We ran PET-OMat-S (machine-learned potential) on Au3Se2 (P4mm) and found that its average volume per atom is 22 Å^3/atom.

When KLaTiO4 (P4/nmm, no. 129) (pressurized to 5 GPa) is calculated with PBEsol, the average volume per atom is 13 Å^3/atom. Experimentally, KLaTiO4 (P4/nmm) at ambient pressure has a volume of 14.20 Å³/atom (298 K, diffraction).

We ran PBE on GaSc3O6 (R-3) and found that its average volume per atom is 12 Å^3/atom.

When NbMoSe2Te2 (P3m1) is calculated with rev-vdW-DF2, the average volume per atom is 24 Å^3/atom.

We ran rigid-ion Morse (force field) on Sn3GeO8 (Pmmm, no. 47) (-0.5% (001) biaxial strain) and found that its average volume per atom is 11 Å^3/atom.

When Ti2YAl3O9 (Cmmm, no. 65) is calculated with PBE, the average volume per atom is 10 Å^3/atom.

When cubic BaTiO3 (Pm-3m, no. 221) (+2% (001) biaxial strain) is calculated with WC, the average volume per atom is 13 Å^3/atom. In experiments on unstrained BaTiO3 (Pm-3m), the volume is 12.87 Å³/atom (diffraction).

We ran PBEsol on antifluorite Be2C (uniaxial strain ε = +1.5% along [110]) and found that its average volume per atom is 7 Å^3/atom. Experiment gives unstrained Be2C (Fm-3m) a volume of 6.77 Å³/atom (diffraction).

When PbMgSe2 (P3m1, no. 156) (pressurized to 2 GPa) is calculated with PBE, the average volume per atom is 31 Å^3/atom.

When FeCoPtNi (Pmmm) (+1% biaxial strain in the (001) plane) is calculated with EAM (force field), the average volume per atom is 12 Å^3/atom.

When ψ-Au3In2 (+2% (0001) biaxial strain) is calculated with MACE-MPA-0 (machine-learned potential), the average volume per atom is 23 Å^3/atom.

We ran PBEsol on WMoS6 (P4mm) and found that its average volume per atom is 29 Å^3/atom.